Simulation summary

rhombohedral BiMnO<sub>3</sub> (space group R-3, no. 148) was studied in HSE06, where its calculated E<sub>gap</sub> equals 1.6 eV. In experiments on BiMnO3 (monoclinic distorted perovskite, C2/c), the band gap is 0.9 eV (powder, soft X-ray emission and absorption).
Within r²SCAN+U, orthorhombic MnTiCl<sub>4</sub> (space group Imma, no. 74) is found to have a mass per unit volume of 2.80 g/cm³ and a formation energy ΔE<sub>cp</sub> relative to the most competing phases of 7 meV per atom.
cubic Pb<sub>3</sub>Al<sub>2</sub>O<sub>5</sub>Cl<sub>2</sub> (space group I2<sub>1</sub>3, no. 199) was studied in r²SCAN+rVV10, where its volume per atom equals 18 Å3/atom.
TmPd2Sb (space group Fm-3m) was studied in r2SCAN, where its volume per atom equals 19 Å3/atom.
Ba2PBr (space group R-3m) was studied in r²SCAN+rVV10, where its net magnetization equals 0.0 μB per atom.
hexagonal VCoB (space group P-62m, no. 189) was studied in PBE, where its volume per atom equals 10 Å3/atom.
Within r²SCAN+rVV10, rhombohedral AuScSe<sub>2</sub> (space group R-3m, no. 166) (ISPIN = 1) is found to have a formation energy from the elements of -1.0 eV/atom.
Within r²SCAN+U, monoclinic NiWO<sub>4</sub> (space group P2<sub>1</sub>/c, no. 14) is found to have a largest atomic magnetic moment of 1.69 μ_B, a volume magnetization μ<sub>0M</sub> of 0.00 T and an energy gain of the FM state over the most stable alternative spin configuration of -4.3 meV per magnetic atom. In the lab, NiWO4 (P2/c) shows an ordered moment of 2.25 μB (for Ni, by neutron diffraction, on a single crystal).